Calculated properties

Stillinger-Weber (force field) gives ordered Cd0.8Hg0.2Se (R3m, no. 160) a lowest optical phonon at the zone centre (negative if imaginary) of 35.13 cm⁻¹.

rVV10 gives CuH2N (P-42_1m, no. 113) a formation energy of 0.20 eV/atom.

LDA predicts that AlAs (P4_2/mnm, no. 136) has a volume of 23.6 Å³/atom. When AlAs (F-43m) is measured, the volume is 22.67 Å³/atom (diffraction).

r²SCAN gives Bi2InSbSe6 (Pm) a volume of 29.7 Å³/atom.

PET-OMat-S (machine-learned potential) gives D019 WCo3 (P63/mmc) a lowest optical phonon at the zone centre (negative if imaginary) of 109.6 cm⁻¹.

r²SCAN gives rock salt InTe (uniaxial [111] strain of -1%) (remark: without LO-TO splitting) a highest zone-center phonon of 84 cm-1.

HISS predicts that SnLa3O (Pm-3m, no. 221) has a calculated band gap of 0.00 eV.

HSEsol predicts that Ni5Pt (P-6m2, no. 187) (biaxially strained by -1.5% in the (0001) plane) (remark: doubtful) has an energy relative to the unstrained cell of 64.68 meV/atom and a mean in-plane stress, positive in tension of -1.954 GPa.

HSE06 predicts that ReInAl2 (I4/mmm) (on the lattice of MnInAl2) has a calculated band gap of 0.00 eV.

LAK gives ZrYB4 (P6/mmm, no. 191) a density of states within about 0.2 eV of the Fermi level of 0.220 states/eV per atom.

HSE06+D3 gives MgBi2Te4 (R-3m) a calculated smallest direct gap of 1.189 eV.

LDA gives AgCd2InS4 (I-42m) (-4.5% biaxial strain in the (001) plane) a calculated band gap of 0.41 eV.

TM predicts that Mg2Ge4Te2SSe3 (Cm) has an electron effective mass of 0.27 m_e.

HSE06 gives Zr4CN2 (I-4m2) (on the lattice of Nb4CN2) a density of states within about 0.2 eV of the Fermi level of 0.503 states/eV per atom.

GGA-PBEsol gives Nb5Ta (Cmmm, no. 65) a density of states within about 0.2 eV of the Fermi level of 1.426 states/eV per atom.

r²SCAN predicts that Pb7Si (P-43m, no. 215) has a density of 7.927 g/cm³, a mean distance to the nearest neighbour of 2.841 Å, a lattice constant a of 6.766 Å and a mean distance from the Pb site to its 4 nearest neighbours of 2.960 Å.

PET-OMat-S+D3(BJ) (machine-learned potential) predicts that MgS (F-43m, no. 216) has an energy relative to the P42/mnm structure of -31.00 meV/atom.

HSEsol+SOC gives Zn2Cs (Imma, no. 74) (at the lattice parameters of CsHg2) a calculated band gap of 0.00 eV.

SevenNet-l3i5 (machine-learned potential) gives SnIn2Rh2 (P-3m1, no. 164) a shear modulus (Hill average) of 25.07 GPa, a Young's modulus (Hill average) of 69.90 GPa, an elastic constant C11 of 139.2 GPa, an elastic constant C12 of 96.83 GPa, an elastic constant C13 of 88.89 GPa and an elastic constant C33 of 161.4 GPa.

MACE-MPA-0 (machine-learned potential) gives LaAgZn2 (R3m) a lowest optical phonon at the zone centre (negative if imaginary) of 47.26 cm⁻¹.

CHGNet 0.3.0 (machine-learned potential) predicts that ZrS (I4_1md, no. 109) has a lowest optical phonon at the zone centre (negative if imaginary) of 81.52 cm⁻¹.

GGA-PBEsol gives Mg2SrS3 (P-3m1, no. 164) an elastic Debye temperature of 436.2 K.

r²SCAN+SOC predicts that Li3La2Ca (P4/mmm, no. 123) has a formation energy of 0.09 eV/atom.

HSE06 gives In3AlAsSb3 (Pmm2, no. 25) (remark: without LO-TO splitting) a highest zone-center phonon of 318 cm-1.

r²SCAN predicts that Ga2Sb (P6_3/mmc, no. 194) (uniaxial [0001] strain of -1.2%) has a lattice constant a of 5.055 Å, a lattice constant c of 5.941 Å, a density of 6.599 g/cm³, a mean distance to the nearest neighbour of 2.936 Å, a shortest distance from Ga to its first shell of neighbours of 2.918 Å and a longest distance from Ga to its first shell of neighbours of 3.275 Å.

PET-MAD-S 1.6 (machine-learned potential) gives In4NP2As (Pm, no. 6) a shear modulus (Hill average) of 32.64 GPa, a Young's modulus (Hill average) of 85.20 GPa, a Poisson's ratio (Hill average) of 0.305, a Vickers hardness (empirical estimate) of 4.929 GPa, a longitudinal speed of sound in a polycrystal of 4.633 km/s and a transverse speed of sound in a polycrystal of 2.454 km/s.

mBEEF gives AlSc2P (Cmcm, no. 63) (remark: doubtful: it includes the strain energy of another functional's geometry) a formation energy of -1.00 eV/atom.

GGA-PBEsol predicts that Ba2In6BiSb (Amm2) has a volume of 31.3 Å³/atom.

HISS predicts that ordered Mg0.2Hg0.8Te (R3m, no. 160) (at the lattice parameters of CdHg4Te5) has a calculated band gap of 0.60 eV.

GGA-PBEsol gives In4Zn2TiZr5 (I4/mmm, no. 139) a longitudinal speed of sound in a polycrystal of 4.790 km/s, a transverse speed of sound in a polycrystal of 2.614 km/s and an elastic Debye temperature of 321.9 K.

GGA-PBEsol predicts that InZnSrGe2 (Imm2, no. 44) has a density of states within about 0.2 eV of the Fermi level of 0.298 states/eV per atom, a shear modulus (Hill average) of 24.79 GPa, a Young's modulus (Hill average) of 64.76 GPa, a Drude plasma energy (mean over directions) of 5.024 eV, a resistivity times mean free path, ρλ (mean over directions) of 18.32 10⁻¹⁶ Ω m² and a Poisson's ratio (Hill average) of 0.306.

AM05 gives MoCrLa2O8 (C2, no. 5) (uniaxial [001] strain of +3%) a largest spin moment on one atom of 1.640 μB.